First-principles data

Crystal & Symmetry & Case & Theory & Remark & Highest phonon wavenumber at q = 0 (without LO–TO splitting) [1/cm] & expt. \\
\hline
tetragonal BaO$_{3}$Ti & - & - & rigid-ion Morse (force field) & doubtful; without LO-TO splitting & 643 & highest zone-centre phonon = 515 cm⁻¹ (single crystal, Raman) \\
niggliite (PtSn) & - & - & r2SCAN & without LO-TO splitting & 187 & - \\
Ga$_{8}$N$_{2}$P$_{5}$Sb & R3m, no. 160 & - & PET-OMAD-S (machine-learned potential) & without LO-TO splitting & 595 & - \\
AgAlCu & P3m1, no. 156 & at 3 GPa & r2SCAN & without LO-TO splitting & 306 & - \\
Hg2SSe & R-3m & - & rVV10 & without LO-TO splitting & 173 & - \\
Cd2SeTe & P3m1 & -3% biaxial strain in the (0001) plane & PBE & without LO-TO splitting & 170 & - \\
BiGaN$_{2}$ & P3m1, no. 156 & - & SevenNet-0 (machine-learned potential) & without LO-TO splitting & 551 & - \\
4H-Cu & P6$_{3}$/mmc, no. 194 & - & LDA & without LO-TO splitting & 275 & - \\
HfO$_{4}$Sn & R-3m, no. 166 & at 2.5 GPa & PBEsol & without LO-TO splitting & 566 & - \\
Al$_{6}$NP$_{5}$ & P31m, no. 157 & (0001) plane strained biaxially by +1.2% & PBEsol & without LO-TO splitting & 595 & - \\
N$_{4}$Nb$_{3}$Ta & P-6m2, no. 187 & - & PET-MAD-S 1.6 (machine-learned potential) & without LO-TO splitting & 668 & - \\
CdI2-type HfSe$_{2}$ & - & (0001) plane strained biaxially by -4.5% & PBE+D3(BJ) & without LO-TO splitting & 237 & - \\
S$_{4}$TaW & - & nanosheet, +0.75% in-plane uniaxial strain perpendicular to the shortest lattice vector & MACE-MPA-0 (machine-learned potential) & without LO-TO splitting & 384 & - \\
Al$_{2}$Co & P-3m1, no. 164 & at 4 GPa & MACE-MPA-0 (machine-learned potential) & without LO-TO splitting & 333 & - \\
CCsPTi$_{2}$ & P4mm, no. 99 & - & PET-MAD-S 1.6 (machine-learned potential) & without LO-TO splitting & 525 & - \\
NaNbS2 & P63/mmc & - & rVV10 & without LO-TO splitting & 395 & - \\